Computed values

Calculations on dolomite-type Cd0.5Mg0.5CO3 (space group R-3) with HSE06 yield a computed energy gap of 5.60 eV.
Calculations on GaInO4Zn (space group R3m) (-4.5% uniaxial deformation along [11-20]) with r2SCAN+D3(BJ) yield an E(ε) − E(0) of 13.40 meV per atom and a uniaxial stress (+ tensile, − compressive) of -8.382 GPa.
Calculations on AsAuIn2Te2 (space group I-4m2) with r2SCAN+D4 yield a cell volume per atom of 31.4 Å³ per atom.
Calculations on AlInMg3S6 (space group R3m) with evGW0@r2SCAN yield a computed energy gap of 2.04 eV.
Calculations on MoTi3 (space group Immm) (with the lattice vectors of V3Mo) with PBEsol yield an average distance from each atom to its closest neighbor of 2.521 Å and a Ti-site bond length averaged over the 8 nearest neighbours of 2.620 Å.
Calculations on PdPtRu2 (space group P4/mmm) (with the lattice vectors of Fe2PtPd) with HSE06 yield a computed energy gap of 0.00 eV.
With PBEsol, we obtain for NiSn (space group P6_3/mmc) (remark: without LO-TO splitting) a top zone-centre optical mode of 262 cm-1.
With HSE06+D3, we obtain for Br2ClSi (space group C2/m) (at a pressure of 0.5 GPa) a cell volume per atom of 32.4 Å³ per atom.
With PBEsol, we obtain for HfIrNbTa (space group F-43m) (remark: without LO-TO splitting) a top zone-centre optical mode of 209 cm-1.
With AM05, we obtain for 2H-Si0.5Ge0.5 (at a pressure of 4 GPa) a lowest zone-center optical phonon frequency (negative if imaginary) of 56.23 cm-1.
With PET-OMAD-S (machine-learned potential), we obtain for Ag2Ga2MgSr (space group P-3m1) a Hill-averaged shear modulus GH of 28.78 GPa, a Hill Young's modulus EH of 73.20 GPa, an elastic stiffness constant C11 of 117.2 GPa, an elastic stiffness constant C12 of 48.63 GPa, an elastic stiffness constant C13 of 24.58 GPa and an elastic stiffness constant C33 of 73.01 GPa.
Calculations on CuNiTi4 (space group P4/mmm) with HSE06 (remark: without LO-TO splitting) yield a top zone-centre optical mode of 325 cm-1.
With PBEsol, we obtain for GeLaPRh2 (space group I4mm) (remark: without LO-TO splitting) a top zone-centre optical mode of 318 cm-1.
Calculations on Br6HgInNa (space group P312) with PBEsol yield an electron effective mass m* of 0.28 mₑ.
With HSE06, we obtain for L12 Rh3Ta (space group Pm-3m) (-1.2% uniaxial deformation along [001]) a computed energy gap of 0.00 eV.
Calculations on HfInLiPt (space group F-43m) with r2SCAN yield an electron effective mass m* of 1.26 mₑ.
With r2SCAN+D3(BJ), we obtain for AgAuN4Te2 (space group P-1) an electron effective mass m* of 0.76 mₑ.
With PBEsol, we obtain for GaKS2 (space group I4/mcm) a cell volume per atom of 22.5 Å³ per atom.
With r2SCAN, we obtain for AlCu2Mg2 (space group Immm) an electron-phonon resistivity at 300 K of 6.7 μΩ-cm.
With r2SCAN, we obtain for ordered Zr0.5Ti0.5Ta2Mo3 (space group C2/m) an enthalpy of formation of -0.10 eV per atom.
Calculations on Pb4Hg2Se5Te (space group P-3m1) with r2SCAN yield an enthalpy of formation of -0.48 eV per atom.
With r2SCAN, we obtain for N2SiZn (space group I-42d) a cell volume per atom of 10.2 Å³ per atom.
Experiment gives Al0.6Ga0.4N (alloy, wurtzite, P63mc) a band gap of 4.72 eV (film, 295 K, optical transmission). With HLE17, we obtain for Ga2Al3N5 (space group R3m) a computed energy gap of 3.39 eV.
Calculations on BrFOSn2 (space group Cmme) (shear strain of +5.4% between the [010] and [001] directions) with HSE06 yield a computed minimum direct energy gap of 2.685 eV.
Calculations on Ta2Pd (space group P4/nmm) with PET-OMAD-S (machine-learned potential) yield a bulk modulus B0 of 195 GPa.
When BLaNNi (P4/nmm) is measured, the volume is 13.29 Å³/atom (diffraction). Calculations on BLaNNi (space group P4/nmm) with LDA yield a cell volume per atom of 12.4 Å³ per atom.
Calculations on CoSn4 (space group Ccce) with r2SCAN yield an electronic DOS in a window of about ±0.2 eV centered on the Fermi energy of 0.373 states/eV per atom.
Experiment gives LaNbO4 (C2/c) a refractive index of 2.105 (at 589 nm, middle principal value). Calculations on LaNbO4 (space group I4_1/amd) with HSE06+BSE (remark: doubtful) yield a binding energy of the lowest zero-momentum exciton of 0.915 eV, an optical gap (lowest bright exciton) of 5.067 eV and a refractive index n at 589 nm with electron-hole interaction of 2.041.
Calculations on AsNaO4Zn (space group I-4) (-2% uniaxial deformation along [100]) with HSE06+BSE yield a binding energy of the lowest zero-momentum exciton of 0.809 eV, an optical gap (lowest bright exciton) of 4.477 eV and a refractive index n at 589 nm with electron-hole interaction of 1.774.
Calculations on Cs2Sn2Br3Cl2I (space group Amm2) with LDA yield a Γ-point frequency of the computational cell's topmost phonon branch of 150.1 cm-1.
As measured, LiO (P63/mmc) at ambient pressure has a density of 2.31 g/cm³. With r2SCAN, we obtain for LiO (space group P-6m2) (at a pressure of 8 GPa) an a of 3.009 Å, a c-axis length of 3.835 Å, a ρ of 2.533 g/cm^3, an average distance from each atom to its closest neighbor of 1.759 Å, a shortest center-to-vertex distance in the Li coordination polyhedron of 1.898 Å and a longest Li–neighbour distance in the first coordination sphere of 2.086 Å.
In the lab, unstrained CSi (cubic, F-43m) shows a smallest direct gap of 6.0 eV (300 K). With LDA, we obtain for CSi (space group P-6m2) (uniaxially strained by -3% along [0001], zero transverse strain) a computed minimum direct energy gap of 1.698 eV.